Computed values

crystal & theory & atomic volume [Å³ per atom] & experiment \\
\hline
skutterudite RhSb$_3$ & DFT-r2SCAN & 25.2 & volume = 24.59 Å³/atom (diffraction) \\